crystal  symmetry  case  functional  result  experimental value
MnZnS2  Cm  +0.5% biaxial strain in the (001) plane  DFT (PBEsol)  highest spin magnetic moment among all atomic sites 4.583 Bohr magnetons  -
ordered ZnS₀.₈Se₀.₂  No. 119  (001) biaxial strain, ε = +2.4%  DFT (PBEsol)  computed energy band gap 1.71 eV  -
Ti₅Hf₂N₇  No. 71  -  GFN1-xTB (tight binding)  volume per atom 9.5 Å^3/atom  -
Al₃PAs₂  No. 156  -  PET-OMAD-S (machine-learned potential)  B0 72 GPa  -
MnCrP₂  No. 164  -  DFT (PBE)  total magnetic moment per atom 0.33 μ_B/atom  -
CsCl-type YTl  -  -  DFT (PBEsol)  volume per atom 26.0 Å^3/atom  volume 26.39 Å³/atom (diffraction)
Ni₇Fe  No. 65  uniaxial strain ε = -1.2% along [001]  PET-OMat-S (machine-learned potential)  volume per atom 10.8 Å^3/atom  -
MoVN₂  No. 164  P3̄m1 ordering, 12% unlike pairs  DFT (r2SCAN)  computed energy band gap 0.00 eV  -